Calculated properties

crystal, space group, method, remark, result, experiment
Ba5F2N4Ta, Amm2, r²SCAN, "has imaginary modes; may be too low, without LO-TO splitting", highest phonon frequency 785 cm-1, -
AgO6SbSr2, P21/c, r²SCAN, -, highest phonon frequency 734 cm-1; highest longitudinal phonon frequency at gamma 713 cm-1; mean phonon frequency 318 cm-1; Debye temperature of the mean phonon frequency 610 K; widest phonon gap 57 cm-1; zero point energy 59.2 meV/atom, -
benitoite-type barium zirconium silicate, -, r²SCAN, -, highest phonon frequency 1120 cm-1; mean phonon frequency 471 cm-1; Debye temperature of the mean phonon frequency 903 K; widest phonon gap 120 cm-1; zero point energy 87.6 meV/atom; isochoric specific heat at 298 K 0.507 J/(g K), -
Li7O6Sb, R3, r²SCAN, -, highest phonon frequency 784 cm-1; highest longitudinal phonon frequency at gamma 784 cm-1; mean phonon frequency 418 cm-1; Debye temperature of the mean phonon frequency 802 K; widest phonon gap 35 cm-1; zero point energy 77.8 meV/atom, -
half-Heusler ScNiBi, F-43m, r²SCAN, "may be too low, without LO-TO splitting", highest phonon frequency 243 cm-1, -
LiOsF6, R-3, r²SCAN, -, highest phonon frequency 696 cm-1; highest longitudinal phonon frequency at gamma 695 cm-1; mean phonon frequency 313 cm-1; Debye temperature of the mean phonon frequency 600 K; widest phonon gap 197 cm-1; zero point energy 58.2 meV/atom, -
knebelite (FeMnO4Si), -, r2SCAN+U, -, highest phonon frequency 1019 cm-1; highest longitudinal phonon frequency at gamma 1019 cm-1; mean phonon frequency 406 cm-1; Debye temperature of the mean phonon frequency 779 K; widest phonon gap 229 cm-1; zero point energy 75.5 meV/atom, -
Ba4Cu3O9Sn, Pm-3n, r²SCAN, -, highest phonon frequency 687 cm-1; mean phonon frequency 261 cm-1; Debye temperature of the mean phonon frequency 500 K; widest phonon gap 55 cm-1; zero point energy 48.5 meV/atom; isochoric specific heat at 298 K 0.363 J/(g K), -
TeO2 (tellurium dioxide), Fdd2, r²SCAN, -, highest phonon frequency 761 cm-1; mean phonon frequency 333 cm-1; Debye temperature of the mean phonon frequency 639 K; widest phonon gap 98 cm-1; zero point energy 62.0 meV/atom; isochoric specific heat at 298 K 0.366 J/(g K), "TeO2 (P43212): Debye temperature = 232 K (calorimetric, specific heat down to 0.06 K)"
AsCuO6Rh, P-31c, r²SCAN, "may be too low, without LO-TO splitting", highest phonon frequency 674 cm-1, -
SiTe2, I-42d, r2SCAN+rVV10, -, highest phonon frequency 415 cm-1; highest longitudinal phonon frequency at gamma 387 cm-1; mean phonon frequency 171 cm-1; Debye temperature of the mean phonon frequency 327 K; widest phonon gap 139 cm-1; zero point energy 31.7 meV/atom, -
MnO7P2, P-1, r2SCAN+U, -, highest phonon frequency 1229 cm-1; mean phonon frequency 537 cm-1; Debye temperature of the mean phonon frequency 1031 K; widest phonon gap 126 cm-1; zero point energy 99.9 meV/atom; isochoric specific heat at 298 K 0.666 J/(g K), -
Mo2C (dimolybdenum carbide), P-31m, r²SCAN, -, highest phonon frequency 687 cm-1; mean phonon frequency 324 cm-1; Debye temperature of the mean phonon frequency 622 K; widest phonon gap 244 cm-1; zero point energy 60.3 meV/atom; isochoric specific heat at 298 K 0.290 J/(g K), "Mo2C (α-Mo2C, orthorhombic, carbon ordered, Pbcn): Debye temperature = 473 K (calorimetric)"
SrNiO3 (strontium nickelate), Pm-3m, r2SCAN+U, "may be too low, without LO-TO splitting", highest phonon frequency 536 cm-1, -
BaLaON, Pca21, r²SCAN, -, highest phonon frequency 525 cm-1; highest longitudinal phonon frequency at gamma 525 cm-1; mean phonon frequency 208 cm-1; Debye temperature of the mean phonon frequency 400 K; widest phonon gap 0 cm-1; zero point energy 38.8 meV/atom, -
Ba2P2S6 (barium hexathiohypodiphosphate), P21/c, r2SCAN+rVV10, -, highest phonon frequency 623 cm-1; highest longitudinal phonon frequency at gamma 623 cm-1; mean phonon frequency 241 cm-1; Debye temperature of the mean phonon frequency 463 K; widest phonon gap 109 cm-1; zero point energy 44.9 meV/atom, -
AuCaTe3Y, P21/m, r2SCAN+rVV10, -, highest phonon frequency 202 cm-1; highest longitudinal phonon frequency at gamma 201 cm-1; mean phonon frequency 105 cm-1; Debye temperature of the mean phonon frequency 201 K; widest phonon gap 0 cm-1; zero point energy 19.5 meV/atom, -
Cs2O13V5, I4mm, r2SCAN+U, -, highest phonon frequency 1064 cm-1; highest longitudinal phonon frequency at gamma 1062 cm-1; mean phonon frequency 376 cm-1; Debye temperature of the mean phonon frequency 722 K; widest phonon gap 119 cm-1; zero point energy 70.0 meV/atom, -
Nb5Pd4P4, I4/m, r²SCAN, -, highest phonon frequency 404 cm-1; mean phonon frequency 208 cm-1; Debye temperature of the mean phonon frequency 398 K; widest phonon gap 41 cm-1; zero point energy 38.6 meV/atom; isochoric specific heat at 298 K 0.290 J/(g K), -
AuCs3Ge4, Pmmn, r²SCAN, -, highest phonon frequency 265 cm-1; mean phonon frequency 98 cm-1; Debye temperature of the mean phonon frequency 187 K; widest phonon gap 58 cm-1; zero point energy 18.2 meV/atom; isochoric specific heat at 298 K 0.219 J/(g K), -
Fe3Pd5, Cmmm, r²SCAN, -, highest phonon frequency 258 cm-1; mean phonon frequency 153 cm-1; Debye temperature of the mean phonon frequency 293 K; widest phonon gap 0 cm-1; zero point energy 28.4 meV/atom; isochoric specific heat at 298 K 0.271 J/(g K), -
MnSSe, R3m, r2SCAN+rVV10, "may be too low, without LO-TO splitting", highest phonon frequency 363 cm-1, -
KAmSe4, P4/nbm, r2SCAN+rVV10, -, highest phonon frequency 264 cm-1; mean phonon frequency 120 cm-1; Debye temperature of the mean phonon frequency 229 K; widest phonon gap 92 cm-1; zero point energy 22.2 meV/atom; isochoric specific heat at 298 K 0.242 J/(g K), -
Cs3Tl2Cl9 (cesium nonachlorodithallate(III)), R-3c, r2SCAN+rVV10, -, highest phonon frequency 278 cm-1; highest longitudinal phonon frequency at gamma 276 cm-1; mean phonon frequency 117 cm-1; Debye temperature of the mean phonon frequency 224 K; widest phonon gap 21 cm-1; zero point energy 21.7 meV/atom, -
Mg2P4SiSn, I-4, r²SCAN, -, highest phonon frequency 488 cm-1; highest longitudinal phonon frequency at gamma 488 cm-1; mean phonon frequency 264 cm-1; Debye temperature of the mean phonon frequency 506 K; widest phonon gap 56 cm-1; zero point energy 49.0 meV/atom, -
CrSTe, F-43m, r²SCAN, -, highest phonon frequency 376 cm-1; mean phonon frequency 185 cm-1; Debye temperature of the mean phonon frequency 356 K; widest phonon gap 36 cm-1; zero point energy 34.5 meV/atom; isochoric specific heat at 298 K 0.325 J/(g K), -
ordered Mg0.5Hg0.5S, R3m, r²SCAN, -, highest phonon frequency 382 cm-1; highest longitudinal phonon frequency at gamma 381 cm-1; mean phonon frequency 195 cm-1; Debye temperature of the mean phonon frequency 375 K; widest phonon gap 15 cm-1; zero point energy 36.3 meV/atom, -
HgLiO4P, P-421m, r2SCAN+rVV10, -, highest phonon frequency 1109 cm-1; highest longitudinal phonon frequency at gamma 1109 cm-1; mean phonon frequency 444 cm-1; Debye temperature of the mean phonon frequency 851 K; widest phonon gap 326 cm-1; zero point energy 82.5 meV/atom, -
NaO2V, C2/m, r2SCAN+U, -, highest phonon frequency 652 cm-1; highest longitudinal phonon frequency at gamma 652 cm-1; mean phonon frequency 345 cm-1; Debye temperature of the mean phonon frequency 662 K; widest phonon gap 0 cm-1; zero point energy 64.2 meV/atom, -
Sr6BiFe(BO3)6, R-3, r2SCAN+U, -, highest phonon frequency 1358 cm-1; highest longitudinal phonon frequency at gamma 1346 cm-1; mean phonon frequency 460 cm-1; Debye temperature of the mean phonon frequency 882 K; widest phonon gap 235 cm-1; zero point energy 85.5 meV/atom, -
TiO(SO4)·H2O, P212121, r²SCAN, -, highest phonon frequency 3601 cm-1; highest longitudinal phonon frequency at gamma 3593 cm-1; mean phonon frequency 719 cm-1; Debye temperature of the mean phonon frequency 1380 K; widest phonon gap 1833 cm-1; zero point energy 133.8 meV/atom, -
BaMg2O8V2, I41/acd, r²SCAN, -, highest phonon frequency 937 cm-1; mean phonon frequency 393 cm-1; Debye temperature of the mean phonon frequency 754 K; widest phonon gap 265 cm-1; zero point energy 73.1 meV/atom; isochoric specific heat at 298 K 0.573 J/(g K), -